Computed values

Compound; Space group; Method; Result; observed
orthorhombic IrSCl; Pmmn, no. 59; PET-MAD, harmonic (on a structure that the potential relaxed and DFT didn't); "MLIP-predicted lowest ω_opt(Γ) (< 0 if imaginary) 85 cm-1; highest Γ-point phonon frequency without LO-TO splitting (machine-learning potential) 406 cm-1; lowest vibrational wavenumber among modes that double the unit cell (machine-learned force field, negative when imaginary) 19 cm-1; wavenumber of the largest imaginary mode from a machine-learned force field (written as negative, 0 if absent) 0 cm-1; MLIP maximum phonon frequency 442 cm-1; average phonon frequency from a machine-learning interatomic potential 228 cm-1"; -
rhombohedral LiGa2SbO6; R3, no. 146; r2SCAN; "mh* along the heaviest direction 2.97 m_e; separation ΔE between the top valence band and the next lower band at the hole band edge 0.16 eV; minimum CB to CB+1 separation ΔE_min around the CBM 3.94 eV; smallest energy separation to the next band among states near the valence band maximum 0.02 eV"; -
BaAgIn2Bi; I4mm; r2SCAN; "ρ 7.50 g cm⁻³; ΔE vs. competing phases 35 meV/atom; cohesive energy 2.88 eV/atom; electronic DOS g(EF) 0.33 per eV per atom"; -
tetragonal LaPtBC; P4/nmm, no. 129; PBE; net spin moment 0.00 Bohr magnetons per atom; -
tetragonal NaICl4; I4/mcm, no. 140; r²SCAN+rVV10; volume per atom 27.0 Å³/atom; -
MoP4; C2/c; r2SCAN; formation enthalpy -0.40 eV/atom; -
orthorhombic barium cadmium arsenide Ba2CdAs2; Cmc2_1, no. 36; r²SCAN, of the electrons alone, at long wavelengths; "birefringence 0.058; refractive index 3.070"; -
Tl2Se; R-3m; r2SCAN; theoretical band gap Eg 0.00 eV; -
RaHBr; P-6m2; r2SCAN; "ρ 5.88 g cm⁻³; ΔE vs. competing phases 81 meV/atom; cohesive energy 3.23 eV/atom"; -
triclinic K2NbO3(OH); P1, no. 1; r2SCAN; volume per atom 13.4 Å³/atom; -
orthorhombic LaSn2 intermetallic; Cmmm, no. 65; r2SCAN; volume per atom 29.8 Å³/atom; -
tetragonal HfIn2SiTe; P4/nmm, no. 129; r²SCAN+rVV10, from the Fermi surface; average plasma frequency 4.59 eV; -
monoclinic YNbO4; -; HSE06; theoretical band gap Eg 5.22 eV; optical gap = 4.1 eV (absorbance spectrum)
cubic copper selenide CuSe; F-43m, no. 216; r2SCAN; "ρ 5.88 g cm⁻³; cohesive energy 3.40 eV/atom; electronic DOS g(EF) 0.81 per eV per atom"; "CuSe (P63/mmc): cohesive energy = 603 kJ/mol (heats of formation); CuSe (klockmannite, P63/mmc): density = 6.122 g/cm³ (298 K, X-ray density)"
Th2Tl; I4/mcm; PBEsol; intrinsic resistivity at 300 K 40.2 micro-ohm cm; -
fluorite CaF2; -; r2SCAN; volume per atom 13.4 Å³/atom; volume = 13.59 Å³/atom (diffraction)